Simulation summary

Calculations on defect chalcopyrite cadmium gallium telluride with HSEsol yield a theoretical smallest direct band-gap energy E$_{g}$,dir of 1.99 eV, a calculated density of 5.75 g/cm^3 and a decomposition energy ΔE$_{d}$ (compound minus competing phases) of -17 meV atom⁻¹. Experiment gives CdGa2Te4 (I-4) a density of 5.77 g/cm³ (defect chalcopyrite). With HSE06, we obtain for Ba$_{4}$CoO$_{4}$S (space group P3m1) a theoretical smallest direct band-gap energy E$_{g}$,dir of 2.92 eV. Calculations on RaAc$_{2}$O$_{4}$ (space group Pnma) with HSE06 yield a theoretical smallest direct band-gap energy E$_{g}$,dir of 4.72 eV, a calculated density of 8.86 g/cm^3 and a decomposition energy ΔE$_{d}$ (compound minus competing phases) of 7 meV atom⁻¹. Calculations on Li$_{3}$C$_{2}$Br (space group Cm) with HSE06 yield a theoretical smallest direct band-gap energy E$_{g}$,dir of 5.25 eV. With HSE06, we obtain for BN (boron nitride) (space group P6$_{3}$mc) a theoretical smallest direct band-gap energy E$_{g}$,dir of 8.31 eV. In the lab, BN (hexagonal (h-BN), P63/mmc) shows a smallest direct gap of 6.45 eV (film, doped, 300 K, photocurrent excitation spectroscopy). Calculations on InSb (space group Pnnm) with r²SCAN+rVV10 yield a theoretical smallest direct band-gap energy E$_{g}$,dir of 0.42 eV. When InSb (cubic, F-43m) is measured, the band gap is 0.18 eV (300 K). With HSE06, we obtain for Cd$_{5}$Mn$_{2}$Fe$_{8}$Ga$_{6}$S$_{28}$ (space group I$\bar{4}$2m) a theoretical smallest direct band-gap energy E$_{g}$,dir of 2.10 eV. Calculations on Mg$_{2}$MnSnO$_{6}$ (space group P$\bar{1}$) with r²SCAN+U+rVV10 yield a theoretical smallest direct band-gap energy E$_{g}$,dir of 2.80 eV. With HSE06, we obtain for Ba$_{2}$Fe$_{2}$O$_{5}$ (dibarium ferrite) (space group P1) a theoretical smallest direct band-gap energy E$_{g}$,dir of 3.07 eV and a theoretical E$_{g}$ (with SOC) of 3.05 eV. Calculations on ThTe$_{2}$ (thorium ditelluride) (space group P4/n) with HSE06 yield a theoretical smallest direct band-gap energy E$_{g}$,dir of 1.23 eV. With HSE06, we obtain for FeOsO$_{4}$ (space group P$\bar{4}$2$_{1}$m) a theoretical smallest direct band-gap energy E$_{g}$,dir of 1.57 eV. Calculations on Cs3RbPb2Sn2 (space group Ibca) with HSE06 yield a theoretical smallest direct band-gap energy E$_{g}$,dir of 0.93 eV. With HSE06, we obtain for Th$_{3}$SbAs$_{3}$ (space group P2$_{1}$3) a theoretical smallest direct band-gap energy E$_{g}$,dir of 0.39 eV and a theoretical E$_{g}$ (with SOC) of 0.33 eV. With r²SCAN, we obtain for GaAlBN$_{3}$ (space group P1) a theoretical smallest direct band-gap energy E$_{g}$,dir of 2.22 eV. With HSE06, we obtain for Al2WO6 (space group Pbcn) a theoretical smallest direct band-gap energy E$_{g}$,dir of 4.07 eV. With r²SCAN, we obtain for BaZnSbTe$_{4}$ (space group P2/c) a theoretical smallest direct band-gap energy E$_{g}$,dir of 0.91 eV. Calculations on α-Al2O3 (space group R-3c) with HSE06 yield a theoretical smallest direct band-gap energy E$_{g}$,dir of 8.16 eV. In the lab, it shows a band gap of 8.8 eV (α, 300 K). With HSE06, we obtain for 6H-perovskite Ba₃BiIr₂O₉ a theoretical smallest direct band-gap energy E$_{g}$,dir of 0.90 eV. Calculations on GaReI$_{6}$ (space group P$\bar{1}$) with r²SCAN+rVV10 yield a theoretical smallest direct band-gap energy E$_{g}$,dir of 1.12 eV. Calculations on TlAg$_{2}$IO$_{6}$ (space group R$\bar{3}$) with HSE06 yield a theoretical smallest direct band-gap energy E$_{g}$,dir of 0.30 eV. Calculations on SbO(AsO4) (space group C2/c) with HSE06 yield a theoretical smallest direct band-gap energy E$_{g}$,dir of 4.00 eV. With HSE06, we obtain for Gd$_{4}$PdO$_{7}$ (space group C2/m) a theoretical smallest direct band-gap energy E$_{g}$,dir of 2.68 eV. With HSE06, we obtain for BiNiO$_{2}$F (space group Cc) a theoretical smallest direct band-gap energy E$_{g}$,dir of 3.75 eV. With HSE06, we obtain for SiTe2 (space group Ibam) a theoretical smallest direct band-gap energy E$_{g}$,dir of 0.66 eV and a theoretical E$_{g}$ (with SOC) of 0.24 eV. Calculations on LuAl$_{3}$C$_{3}$ (space group R$\bar{3}$) with HSE06 yield a theoretical smallest direct band-gap energy E$_{g}$,dir of 2.12 eV, a calculated density of 5.42 g/cm^3 and a decomposition energy ΔE$_{d}$ (compound minus competing phases) of 141 meV atom⁻¹. With HSE06, we obtain for CsVSe$_{2}$ (space group I$\bar{4}$2d) a theoretical smallest direct band-gap energy E$_{g}$,dir of 1.16 eV. With r²SCAN, we obtain for Pt$_{2}$Au$_{2}$ZrO$_{5}$ (space group Pmn2$_{1}$) a theoretical smallest direct band-gap energy E$_{g}$,dir of 0.19 eV. With r²SCAN, we obtain for La2CuSiN4 (space group P-1) (no spin) a theoretical smallest direct band-gap energy E$_{g}$,dir of 0.57 eV. Calculations on HgGaTeSeI (space group Cm) with HSE06 yield a theoretical smallest direct band-gap energy E$_{g}$,dir of 1.96 eV and a theoretical E$_{g}$ (with SOC) of 1.74 eV. Calculations on ordered Mg$_{0.5}$Zn$_{0.5}$S (space group Pmc2$_{1}$) with r²SCANh yield a theoretical smallest direct band-gap energy E$_{g}$,dir of 3.94 eV, a calculated density of 3.02 g/cm^3 and a decomposition energy ΔE$_{d}$ (compound minus competing phases) of 25 meV atom⁻¹. Calculations on AlN (aluminium nitride) (space group Pm$\bar{3}$n) with HSE06 yield a theoretical smallest direct band-gap energy E$_{g}$,dir of 3.95 eV. Measurements on AlN (F-43m) find a smallest direct gap of 5.93 eV (film, spectroscopic ellipsometry). With r²SCAN+rVV10, we obtain for Ca$_{3}$As$_{2}$ (tricalcium diarsenide) (space group P$\bar{3}$m1) a theoretical smallest direct band-gap energy E$_{g}$,dir of 2.01 eV.